| Compound | Space group | Case | Functional | Mean atomic volume [Å³/atom] | experiment |
|---|---|---|---|---|---|
| GaInNAs | R3m | - | PBE | 20 | - |
| IrNiGe2 | Pmc21 | - | LDA | 14 | - |
| stannite CFTS | - | +1.5% [110] uniaxial strain | PET-OMat-S (machine-learned potential) | 20 | unstrained Cu2FeSnS4 (I-42m): volume 19.91 Å³/atom (diffraction) |
| ordered In0.75Ga0.25P | Pmmm | - | PET-MAD-S 1.6 (machine-learned potential) | 20 | - |
| ordered Hf0.5Zr0.5O2 | P-4m2 | - | BLYP | 12 | - |
| Hg3SSeTe | P3m1 | - | PBEsol | 29 | - |
| ordered Hf0.25Zr0.75Se2 | Pmmm | - | SevenNet-l3i5 (machine-learned potential) | 24 | - |
| Cd6SSe5 | P3m1 | - | PBEsol | 28 | - |
| VSSe | P-6m2 | - | PBE+D3(BJ) | 18 | - |
| TaSiC2 | P63mc | - | SevenNet-0 (machine-learned potential) | 12 | - |
| rock salt aluminum nitride | - | - | rSCAN | 8 | AlN (P63mc): volume 10.43 Å³/atom (diffraction) |
| Fe3SO6 | R3 | at 5 GPa | PBEsol | 11 | - |